First-principles data

DFT-HSE06 predicts that rhombohedral NiAu2In4 [R-3m] has a lowest optical phonon at the zone centre (negative if imaginary) of 55.93 cm⁻¹. mTASK gives monoclinic Na2AcLaSe4 [P2/m] a hole mass (harmonic mean over directions) of 1.638 m_e. DFT-PBEsol predicts that tetragonal ordered Ga0.2Al0.8N [I4/m] has an elastic constant C13 of 172.7 GPa, an elastic constant C33 of 429.8 GPa, an elastic constant C44 of 287.9 GPa, a Poisson's ratio (Hill average) of 0.183, a longitudinal speed of sound in a polycrystal of 10.51 km/s and a transverse speed of sound in a polycrystal of 6.548 km/s. r2SCAN+SOC predicts that tetragonal HfZrTa2Ge2 [I4mm] has a calculated band gap of 0.00 eV. PET-MAD-S 1.6 (machine-learned potential) gives tetragonal CaZn3Au4 [P4/mmm] (remark: without LO-TO splitting) a top optical phonon of 232 cm-1. r2SCAN+rVV10 gives FrRbKH3 [C2/m] a volume of 27.0 Å³/atom. SevenNet-0 (machine-learned potential) predicts that monoclinic Zr2WN3 [C2/m] has a highest zone-centre vibration of the computed cell of 458.0 cm⁻¹. DFT-PBEsol gives SrLaNO [R3m] (remark: doubtful: it relaxed to a cell whose proportions differ from the given one's by over 8%) a mean electronic relative permittivity of 6.124 and a long-wavelength refractive index (mean over directions) of 2.475. DFT-r2SCAN predicts that monoclinic Na2AsInTe4 [P2/m] (remark: doubtful) has a hole mass (harmonic mean over directions) of 0.425 m_e. DFT-r2SCAN gives HfSeH2 [Pmn21] (+1% uniaxial strain along [100]) a lattice constant a of 3.521 Å, a lattice constant b of 4.999 Å, a lattice constant c of 5.478 Å, a density of 8.938 g/cm³, a mean distance to the nearest neighbour of 2.138 Å and a shortest distance from H to its first shell of neighbours of 2.000 Å. r2SCAN+D3(BJ)+SOC gives InGa5Sb6 [P3m1] an energy of formation of -0.20 eV/atom. DFT-PBEsol predicts that MgCd4SSe4 [Imm2] (remark: doubtful) has a static permittivity of 10.1. LC-ωPBE gives rhombohedral sodium bismuth sulfide (NaBiS2) [R3m] a calculated band gap of 6.30 eV. In the lab, NaBiS2 (alloy, Fm-3m) shows a band gap of 1.4 eV (nanostructure, optical absorption). DFT-r2SCAN gives ZrCoNiSi2 [I-4m2] (-1% uniaxial strain along [001]) (remark: without LO-TO splitting) a top optical phonon of 506 cm-1. vdW-DF3-opt1 predicts that hcp aluminum [P63/mmc] (+0.8% uniaxial strain along [0001]) (remark: without LO-TO splitting) has a top optical phonon of 296 cm-1. DFT-r2SCAN predicts that tetragonal Zn4S2SeTe [I-4] has a lattice constant a of 5.643 Å, a lattice constant c of 11.25 Å, a density of 4.935 g/cm³ and a mean distance to the nearest neighbour of 2.396 Å.